Calculated properties

magnesium manganese niobium oxide (Mg2MnNb2O8) [C2/c, no. 15] by r2SCAN meta-GGA -> largest on-site spin moment 4.510 μB
hafnium tin sulfide (HfSnS4) [P-4m2, no. 115] by r2SCAN meta-GGA (remark: doubtful) -> mean density of states in a window of roughly ±0.2 eV centred on E_F 0.059 states/eV per atom
ordered Sn0.5Si0.5O2 [Cc, no. 9], +2.4% [010] uniaxial strain, lateral dimensions fixed by r2SCAN meta-GGA (remark: doubtful) -> hole effective mass m_h* harmonically averaged over directions 3.688 mₑ
rock-salt SnTe [Fm-3m], at 1.5 GPa by mBJ (remark: doubtful: the gap is so narrow that the bands may be crossed or inverted) -> calculated direct gap E_g,dir 0.144 eV [lab value: SnTe (Fm-3m) at ambient pressure: band gap = 0.2 eV]
SbSI [Pnma, no. 62], under biaxial strain of +2% in the (001) plane by r2SCAN+rVV10 -> calculated direct gap E_g,dir 1.909 eV [lab value: unstrained SbSI (paraelectric, Pnma): smallest direct gap = 1.88 eV (along c, 298 K, E parallel to c, absorption edge)]
ordered Sn0.5Ge0.5O [P4mm, no. 99] by DFT-LDA -> ΔE_f -1.31 eV atom⁻¹
10H-SiC [P3m1, no. 156] by GFN1-xTB (tight binding) -> mean atomic volume 11.3 Å³ per atom [lab value: volume = 10.34 Å³/atom (diffraction)]
ordered SrHf0.5Zr0.5O3 [I4/m, no. 87], under biaxial strain of -0.8% in the (001) plane by DFT-LDA -> mean atomic volume 13.1 Å³ per atom
intermetallic CuIn4AuSn4 [C2, no. 5], under biaxial strain of +1.5% in the (001) plane by PBE+D3 (remark: doubtful: the k-mesh, or the interpolation on it, may be too coarse) -> mean density of states in a window of roughly ±0.2 eV centred on E_F 0.386 states/eV per atom
yttrium scandium indium nitride (YSc2In2N5) [R3m, no. 160] by rSCAN -> electron effective mass 0.42 mₑ
RbKCl2 [P4/mmm] by r2SCAN meta-GGA -> static dielectric constant κ 5.1
cubic BaTiO3 [Pm-3m, no. 221] by DFT (PBEsol) -> mean atomic volume 12.5 Å³ per atom [lab value: volume = 12.89 Å³/atom (diffraction)]
indium thallium gallium telluride (In2TlGaTe4) [I222, no. 23], under biaxial strain of -2.4% in the (100) plane by PET-OMat-S (machine-learned potential) -> strain energy 4.242 meV per atom, mean in-plane stress (negative in compression) -0.910 GPa
LiLaTi2O6 [I-42m] by PBEsol0 -> calculated E_gap 4.25 eV
hafnium cobalt nickel silicide (Hf2CoNi3Si4) [C222, no. 21] by SevenNet-l3i5 (machine-learned potential) -> arithmetic mean of the Voigt and Reuss shear moduli 53.96 GPa, Young's modulus (Voigt–Reuss–Hill average) 148.5 GPa, ν (Hill average) 0.376, polycrystalline longitudinal elastic wave velocity v_l 5.615 km/s, polycrystalline transverse sound velocity 2.504 km/s, Debye temperature derived from elastic moduli 352.4 K
ordered Ba0.5Sr0.5Hf0.5Ti0.5O3 [Pmmm, no. 47], under uniaxial strain of -1.5% in the [001] direction by DFT (PBE) -> lattice parameter a 4.122 Å, lattice constant b 5.790 Å, cell length c 5.680 Å, ρ_calc 6.704 g/cc, mean nearest-neighbour (NN) spacing 2.172 Å, shortest center-to-vertex distance in the Ti coordination polyhedron 1.971 Å
lanthanum lutetium oxide (LaLuO3) [P3m1, no. 156], +2.4% (0001) biaxial strain, out-of-plane dimension fixed by DFT (PBE) (remark: without LO-TO splitting) -> top zone-centre optical mode 508 cm^-1
magnesium platinum titanium oxide (MgPtTiO4) [Imma, no. 74], under uniaxial strain of +1% in the [001] direction by MACE-MPA-0 (machine-learned potential) -> strain energy 0.180 meV per atom, uniaxial stress (tension positive) 0.519 GPa
zinc-blende InSb [F-43m] by DFT (PBE) -> lattice parameter a 6.636 Å, ρ_calc 5.377 g/cc, mean nearest-neighbour (NN) spacing 2.873 Å, shortest center-to-vertex distance in the Sb coordination polyhedron 2.873 Å, distance from Sb to its farthest first-shell neighbor 2.873 Å [lab value: a = 6.47 Å (zinc blende, principal phase of zone-levelled In-Sb-Te ingot, X-ray diffraction), density = 5.7751 g/cm³ (zincblende, 300 K)]
SrCaO2 [R-3m] by DFT-LDA -> Debye temperature derived from elastic moduli 539.7 K
hafnium zirconium tin selenide (Hf2ZrSnSe8) [I-42m, no. 121] by r2SCAN meta-GGA -> electron effective mass 0.61 mₑ
PdSeO3, nanosheet by DFT (PBEsol) -> electron affinity χ 4.15 eV
ordered CoNiGe0.5Si1.5 [Pm, no. 6], under biaxial strain of +0.8% in the (001) plane by WC -> mean atomic volume 12.2 Å³ per atom
rutile-type CaBr2, under uniaxial strain of -1% in the [110] direction by DFT (PBE) -> electron effective mass 0.75 mₑ
HfZrO4 [P-4m2] by DFT (PBE) (remark: doubtful) -> hole effective mass m_h* harmonically averaged over directions 1.303 mₑ
PtNi2Cu4 [R3m], +2% uniaxial strain along [0001], other dimensions held by DFT (PBE) -> calculated E_gap 0.00 eV
Fe [Fm-3m] by AM05 (remark: doubtful) -> mean density of states in a window of roughly ±0.2 eV centred on E_F 1.606 states/eV per atom, avg. Fermi velocity v_F 3.760 10⁵ m/s
Li5MoNAs2 [P4/mmm, no. 123] by MACE-MPA-0 (machine-learned potential) -> c44 36.02 GPa, ν (Hill average) 0.254, polycrystalline longitudinal elastic wave velocity v_l 5.299 km/s, polycrystalline transverse sound velocity 3.045 km/s, Debye temperature derived from elastic moduli 418.7 K
titanium molybdenum nitride (TiMoN2) [P-6m2, no. 187], P-6m2-type order, 6% pairs of dissimilar atoms by DFT (PBE) -> mean atomic volume 10.0 Å³ per atom
ordered WSe1.5Te0.5 [P-6m2, no. 187], P3m1-type order, 15% pairs of dissimilar atoms by PET-OMat-S+D3(BJ) (machine-learned potential) -> bulk modulus K 55 GPa
scandium nitride (ScN) [Fm-3m, no. 225], cell parameters taken from TbN by PET-OMat-S (machine-learned potential) -> arithmetic mean of the Voigt and Reuss shear moduli 42.35 GPa, Young's modulus (Voigt–Reuss–Hill average) 102.3 GPa, c11 61.96 GPa, c12 56.39 GPa, c44 128.1 GPa, ν (Hill average) 0.207
Si2CGe [P3m1, no. 156], under uniaxial strain of +1.5% in the [1-100] direction by DFT (PBEsol) -> lattice parameter a 3.413 Å, cell length c 17.98 Å, ρ_calc 3.904 g/cc, mean nearest-neighbour (NN) spacing 2.052 Å, shortest center-to-vertex distance in the Si coordination polyhedron 1.892 Å, distance from Si to its farthest first-shell neighbor 2.341 Å